Simulation summary

Experimentally, unstrained CuPd (Pm-3m) has a band gap of 0 eV (metallic, no gap). At the PBEsol level, CsCl-type CuPd (-1.5% isotropic strain within the (111) plane) shows a calculated bandgap of 0.0 eV. According to r2SCAN, CsBiN (C2/m) (+2% biaxial strain in the (010) plane) has an atomic volume of 39 Å3/atom.